1. triclinic Sr₂B₂S₅ [P1]: SevenNet-0 (machine-learned potential) bulk modulus B 24 GPa
2. MgScTi [P3m1]: optPBE-vdW cell volume per atom 21.2 Å^3/atom
3. orthorhombic Ga₃AlPBi₂As [Pmm2]: WC (remark: doubtful: it includes the strain energy of another functional's geometry) formation enthalpy -0.10 eV per atom
4. orthorhombic TaNbAsBi [Pmm2]: PET-OMAD-S (machine-learned potential) formation enthalpy -0.11 eV per atom
5. KCoO2 [P4/nmm], +1% biaxial strain in the (001) plane: r²SCAN (remark: not the ground state; without LO-TO splitting) highest optical phonon frequency at Γ 781 cm⁻¹
6. fluorite CdF₂: DFT-LDA Hill shear modulus 36.61 GPa, Young's modulus (Voigt–Reuss–Hill average) 100.3 GPa, single-crystal elastic constant C11 204.7 GPa, single-crystal elastic constant C12 90.53 GPa, single-crystal elastic constant C44 26.98 GPa [experiment: shear modulus 33.01 GPa (fluorite, 295 K, Hill average of single-crystal constants, ultrasonic pulse), C11 186 GPa (fluorite, single crystal, 300 K, ultrasonic), C12 66.7 GPa, C44 22 GPa (fluorite, single crystal, 295 K)]
7. FeRuGa6 [Pmn21]: r²SCAN effective mass of electrons 0.82 m_0
8. NiRu3 [C2/m]: GGA-PBEsol lowest optical phonon frequency at Γ (imaginary shown as negative) 111.7 cm⁻¹